{"formula": "rhombohedral ordered In0.2Al0.8Sb", "sg": "#160", "xc": "GGA-PBE", "transverse elastic wave velocity in the polycrystal [km s⁻¹]": 2.476, "Debye temperature derived from elastic moduli [K]": 259.6}
{"formula": "double perovskite Cs2AgInBr6", "case": "neutral Ag antisite on the In site (AgIn), 40-atom simulation cell", "xc": "LDA", "calculated E_gap (HOMO-LUMO) [eV]": 0.000}
{"formula": "Ge2MoCrTe6", "sg": "R3", "xc": "PBE+D3(BJ)", "V/N [Å³ per atom]": 26.2}
{"formula": "monoclinic GeAs", "case": "2D sheet, 2L", "xc": "LDA", "calculated min. direct gap [eV]": 0.967, "experiment": "bulk GeAs (monoclinic layered, C2/m): band gap 0.8 eV (single crystal, 77 K, scanning tunnelling spectroscopy)"}
{"formula": "monoclinic CoAl5", "sg": "#10", "case": "neutral Al antisite on the Co site (AlCo), 24-atom supercell under +2% (001) biaxial strain ({111} of the parent cubic lattice)", "xc": "GGA-PBEsol", "density of electronic states g(E) within roughly 0.4 eV on either side of the Fermi level [states/eV per atom]": 0.412}
{"formula": "monoclinic Sc2InN3", "sg": "#12", "case": "(100) surface, 14.2 Å slab", "xc": "GGA-PBE", "remark": "doubtful: it includes the strain energy of another functional's geometry", "γ_surf [J/m2]": 2.11}
{"formula": "Sc3InAlN5", "sg": "R3m", "xc": "GGA-PBEsol", "unit-cell edge length a [Å]": 3.139, "c-axis length [Å]": 38.33}
{"formula": "orthorhombic MgAg2", "sg": "#63", "case": "(001) surface, 7.1 Å slab", "xc": "r²SCAN", "remark": "doubtful: it includes the strain energy of another functional's geometry", "γ_surf [J/m2]": 0.87}